First-principles data

compound & space group & case & method & remark & result & measured \\
\hline
delta-MoN & P6$_3$mc & - & SCAN & - & electronic DOS in a window of about ±0.4 eV centered on the Fermi energy 0.379 states/eV per atom & - \\
TaW$_2$MoS$_8$ & P-6m2 & -0.5% biaxial strain in the (0001) plane & LDA & - & electronic DOS in a window of about ±0.4 eV centered on the Fermi energy 0.176 states/eV per atom & - \\
RuCo$_4$Si$_{10}$ & R-3m & +1.5% uniaxial strain along [0001] & LAK & - & electronic DOS in a window of about ±0.4 eV centered on the Fermi energy 0.332 states/eV per atom & - \\
ordered GeS$_{0.8}$Se$_{1.2}$ & P-3m1 & +1.2% biaxial strain in the (0001) plane & r2SCAN & - & electronic DOS in a window of about ±0.4 eV centered on the Fermi energy 0.167 states/eV per atom & - \\
ordered W$_{0.5}$Mo$_{0.5}$Si$_2$ & Cmme & +2% biaxial strain in the (010) plane & optB88-vdW & - & electronic DOS in a window of about ±0.4 eV centered on the Fermi energy 0.131 states/eV per atom; E$_{strained}$ − E$_{unstrained}$ 15.12 meV atom⁻¹; mean in-plane stress σ$_∥$ (positive = tensile) 8.492 GPa & - \\
HfVSe4 & P-3m1 & +2% biaxial strain in the (0001) plane & r2SCAN & - & electronic DOS in a window of about ±0.4 eV centered on the Fermi energy 0.414 states/eV per atom; spin polarization P close to the Fermi level 73.64 %; largest on-site spin moment 1.492 μ_B & - \\
ordered Ta$_{0.25}$Nb$_{0.75}$Se$_2$ & P2/m & - & GFN1-xTB (tight binding) & - & electronic DOS in a window of about ±0.4 eV centered on the Fermi energy 1.239 states/eV per atom & - \\
LiAg$_3$Rh$_2$O$_6$ & C2/m & - & r2SCAN & - & electronic DOS in a window of about ±0.4 eV centered on the Fermi energy 0.388 states/eV per atom; spin polarization P close to the Fermi level -66.03 %; largest on-site spin moment 0.563 μ_B & - \\
Co$_6$ZrSiGe$_5$ & P6mm & +3% biaxial strain in the (0001) plane & LAK & doubtful: the average over energy may be far from the value at the Fermi level itself, and can even change the other way & electronic DOS in a window of about ±0.4 eV centered on the Fermi energy 0.516 states/eV per atom & - \\
Mn & I4/mmm & - & r2SCAN & - & electronic DOS in a window of about ±0.4 eV centered on the Fermi energy 1.044 states/eV per atom; largest on-site spin moment 2.705 μ_B & Mn (I-43m): ordered moment = 0.2 μB (for Mn) \\
FeCo3S8 & R-3 & -2% biaxial strain in the (0001) plane & LDA & - & electronic DOS in a window of about ±0.4 eV centered on the Fermi energy 0.587 states/eV per atom; spin polarization P close to the Fermi level 24.12 %; largest on-site spin moment 0.601 μ_B & - \\
Nb3AlC2 & P63/mmc & - & PBE & - & electronic DOS in a window of about ±0.4 eV centered on the Fermi energy 0.302 states/eV per atom & - \\